Simulation summary

Q: What does PBE give for Li2NbBiO6 [R-3] (+3% biaxial strain in the (0001) plane)?
A: The volume is 11.9 Å³ per atom.

Q: What does r2SCAN give for monoclinic Pt2Ni2SiGe3 [Pm]?
A: The volume is 14.6 Å³ per atom.

Q: What does r2SCAN give for 2H-copper aluminum oxide [P63/mmc] (+1.2% (0001) biaxial strain)?
A: The volume is 10.1 Å³ per atom.
In experiments on unstrained CuAlO2 (P63/mmc), the volume is 9.99 Å³/atom (diffraction).

Task: estimate the PBE+D3(BJ) result for Mo3ReS4Se4 [P-6m2].
Answer: volume 18.5 Å³ per atom

Q: What does PBE give for tetragonal Sr2FeNiO6 [P4/mmm]?
A: The volume is 11.3 Å³ per atom.

Q: What does PBE+D3(BJ) give for Ti3VS5Se3 [P3m1]?
A: The volume is 18.9 Å³ per atom.

Q: What does PBEsol give for trigonal SnSiC2 [P3m1] (P3m1 configuration, 38% heteroatomic pairs)?
A: The volume is 13.0 Å³ per atom.

Q: What does PET-OMat-S (machine-learned potential) give for MgTe [F-43m]?
A: The volume is 34.5 Å³ per atom.
In experiments on MgTe (P63mc), the volume is 33.00 Å³/atom (diffraction).

Task: estimate the EAM (force field) result for tetragonal Al2Cu [I4/mmm] (at 6 gigapascals).
Answer: volume 13.0 Å³ per atom
As measured, Al2Cu (I4/mcm) at ambient pressure has a volume of 14.96 Å³/atom (diffraction).

Q: What does PBEsol give for polar orthorhombic zirconia (+1% (001) biaxial strain)?
A: The volume is 11.4 Å³ per atom.
Measurements on unstrained ZrO2 (Pca21) find a volume of 11.28 Å³/atom (diffraction).

Q: What does PBE+U give for monoclinic RbCrTi3O8 [Cm]?
A: The volume is 12.2 Å³ per atom.

Q: What does PBEsol give for D023 MnPd3 (nonmagnetic calculation)?
A: The volume is 13.6 Å³ per atom.
Measurements on MnPd3 (I4/mmm) find a volume of 14.83 Å³/atom (diffraction).

Task: estimate the PBE result for rhombohedral Zn2GaAl3O8 [R-3m].
Answer: volume 10.1 Å³ per atom

Q: What does LDA give for rhombohedral WNi [R-3m]?
A: The volume is 12.9 Å³ per atom.

Q: What does PBE give for tetragonal InGaBi2 [P4/mmm] (+4.5% (001) biaxial strain)?
A: The volume is 29.5 Å³ per atom.

Q: What does EAM (force field) give for body-centered cubic gold?
A: The volume is 17.3 Å³ per atom.
Measurements on Au (Fm-3m) find a volume of 16.96 Å³/atom (diffraction).

Q: What does PBEsol give for beta-germanium nitride?
A: The volume is 12.4 Å³ per atom.

Q: What does PET-OMat-S (machine-learned potential) give for cubic palladium silicide (Pd2Si) [Fm-3m] (+1.5% (001) biaxial strain)?
A: The volume is 15.8 Å³ per atom.
When unstrained Pd2Si (P-62m) is measured, the volume is 13.94 Å³/atom (diffraction).

Q: What does PBEsol give for monoclinic CrFe4 [C2/m] (+1.2% uniaxial strain parallel to [001]) (remark: doubtful)?
A: The volume is 11.0 Å³ per atom.

Q: What does PBEsol give for hexagonal hafnium nitride (HfN) [P63/mmc] (-1% (0001) biaxial strain)?
A: The volume is 11.3 Å³ per atom.
Experiment gives unstrained HfN (Fm-3m) a volume of 11.53 Å³/atom (diffraction).

Q: What does r2SCAN give for rhombohedral Mg6Sb3As [R-3m] (at 3 gigapascals)?
A: The volume is 25.9 Å³ per atom.

Task: estimate the MACE-MPA-0 (machine-learned potential) result for TiSnSe4 [I-4m2].
Answer: volume 29.1 Å³ per atom

Q: What does rigid-ion Morse (force field) give for monoclinic CoNiO2 [P2/m] (-3% (010) biaxial strain)?
A: The volume is 9.0 Å³ per atom.

Task: estimate the EAM (force field) result for hexagonal FeCo9 [P-6m2] (at 6 gigapascals).
Answer: volume 10.8 Å³ per atom

Q: What does PBE give for RuMoN2 [R-3m]?
A: The volume is 9.9 Å³ per atom.

Q: What does PET-OMAD-S+D3(BJ) (machine-learned potential) give for monoclinic W2S3Se [Cm] (+1% (100) biaxial strain)?
A: The volume is 17.3 Å³ per atom.

Q: What does r2SCAN give for xanthoconite silver thioarsenite (-2% uniaxial strain parallel to [001])?
A: The volume is 21.6 Å³ per atom.
Measurements on unstrained Ag3AsS3 (C2/c) find a volume of 21.53 Å³/atom (diffraction).

Q: What does GFN1-xTB (tight binding) give for tetragonal Si2CGe [P-4m2] (+1% (001) biaxial strain)?
A: The volume is 16.5 Å³ per atom.

Q: What does PBEsol give for rhombohedral CdCeRu2O6 [R32] (at 2 gigapascals)?
A: The volume is 11.2 Å³ per atom.

Task: estimate the PBEsol result for Ni4Cd3Ge3 [P2/m] (at 10 GPa).
Answer: volume 14.3 Å³ per atom

Q: What does GFN1-xTB (tight binding) give for hexagonal InGaN2 [P-6m2]?
A: The volume is 14.6 Å³ per atom.

Task: estimate the SevenNet-0 (machine-learned potential) result for cubic barium aluminum niobate (Ba2AlNbO6) [Fm-3m].
Answer: volume 13.2 Å³ per atom